Simulation summary

Calculations on BaTiO3 (space group Pm-3m) (on the lattice of BaTaO3) with PBEsol yield a Poisson's ratio νH in the Hill approximation of 0.205, a longitudinal sound speed in the polycrystalline material of 6.586 km/s, a polycrystalline shear wave velocity of 4.012 km/s and an elastic-constant Debye temperature TD of 553.9 K. As measured, unstrained BaTiO3 (P4mm) has a Poisson's ratio of 0.3 (ceramic, poled, 5.55 g/cm3), a longitudinal speed of sound of 5.5 km/s and a transverse speed of sound of 2.9 km/s.
With r2SCAN, we obtain for γ-CuBr (space group F-43m) a Poisson's ratio νH in the Hill approximation of 0.392, a longitudinal sound speed in the polycrystalline material of 3.520 km/s, a polycrystalline shear wave velocity of 1.487 km/s and an elastic-constant Debye temperature TD of 176.9 K. Measurements on CuBr (F-43m) find a longitudinal speed of sound of 3.33 km/s (single crystal, low temperature, resonant Brillouin scattering) and a Debye temperature of 163 K (from elastic constants, from the elastic constants measured by Hanson et al.).
Calculations on NiAg (space group No. 51) with PBEsol yield a Poisson's ratio νH in the Hill approximation of 0.384, a longitudinal sound speed in the polycrystalline material of 4.545 km/s, a polycrystalline shear wave velocity of 1.972 km/s and an elastic-constant Debye temperature TD of 278.6 K.
With HSE06, we obtain for V3CuN (space group No. 221) (in the Co3CuN lattice) a Poisson's ratio νH in the Hill approximation of 0.375, a longitudinal sound speed in the polycrystalline material of 7.964 km/s, a polycrystalline shear wave velocity of 3.559 km/s and an elastic-constant Debye temperature TD of 544.6 K.
With r2SCAN, we obtain for VSi (space group No. 198) a Poisson's ratio νH in the Hill approximation of 0.304, a longitudinal sound speed in the polycrystalline material of 7.781 km/s, a polycrystalline shear wave velocity of 4.126 km/s and an elastic-constant Debye temperature TD of 582.8 K.
Calculations on A15 V3Pd (space group Pm-3n) with r2SCAN yield a Poisson's ratio νH in the Hill approximation of 0.317, a longitudinal sound speed in the polycrystalline material of 6.495 km/s, a polycrystalline shear wave velocity of 3.363 km/s and an elastic-constant Debye temperature TD of 468.3 K.
Calculations on HfPt3 (space group No. 221) (in the CrPt3 lattice) with HSE06 yield a Poisson's ratio νH in the Hill approximation of 0.301, a longitudinal sound speed in the polycrystalline material of 5.244 km/s, a polycrystalline shear wave velocity of 2.800 km/s and an elastic-constant Debye temperature TD of 379.4 K.